r²SCAN gives SiSe₂ (space group I4̄3m) an average volume per atom of 32.8 A^3/atom. As measured, SiSe2 (Ibam) has a volume of 28.28 Å³/atom (diffraction).
r2SCAN+rVV10 gives BaAg2SiSe4 (space group P3121) an average volume per atom of 26.7 A^3/atom.
r²SCAN gives HoOI (space group P4/nmm) an average volume per atom of 24.2 A^3/atom.
r²SCAN predicts that RaHfSe3 (space group Pnma) has an average volume per atom of 28.8 A^3/atom.